Simulation summary

- Co2VAl (space group Fm-3m, #225): r2SCAN meta-GGA volume 11.7 Å3/atom
- BaSe3 (barium triselenide) (space group P-42_1m, #113): HSE06 hybrid DFT volume 28.9 Å3/atom; vs expt.: volume 28.15 Å³/atom (diffraction)
- reidite (zirconium silicate) (space group I4_1/a, #88): r2SCAN+rVV10 volume 9.8 Å3/atom; vs expt.: volume 10.09 Å³/atom (diffraction)
- inverse perovskite Ca3TlN: rev-vdW-DF2 volume 23.4 Å3/atom
- Cs2SnSb2S6 (space group P-3, #147): r2SCAN+rVV10 volume 30.1 Å3/atom
- Tm2Ta2C3 (space group C2/m, #12): r2SCAN meta-GGA volume 14.9 Å3/atom
- Co3Al4 (space group R-3m, #166): r2SCAN meta-GGA volume 12.7 Å3/atom
- Cr5Si (space group Cmmm, #65): r2SCAN meta-GGA volume 12.3 Å3/atom
- Al2Ge2O7 (space group C2/c, #15): r2SCAN+rVV10 volume 11.3 Å3/atom; vs expt.: volume 11.39 Å³/atom (diffraction)
- CoPd (space group Cmcm, #63): r2SCAN meta-GGA volume 13.1 Å3/atom
- V3Fe4Ga (space group R-3m, #166): OFR2 volume 11.5 Å3/atom
- LiHgCl3 (space group Pnma, #62): r2SCAN+rVV10 volume 23.4 Å3/atom
- In7AlP8 (space group F-43m, #216): r2SCAN meta-GGA volume 25.0 Å3/atom
- Fe8Al (space group I4/mmm, #139): r2SCAN meta-GGA volume 11.9 Å3/atom
- TiGeO4 (space group I4_1md, #109): HSE06 hybrid DFT volume 9.8 Å3/atom
- ScMg2Ni (space group I4/mmm, #139): r2SCAN meta-GGA volume 18.8 Å3/atom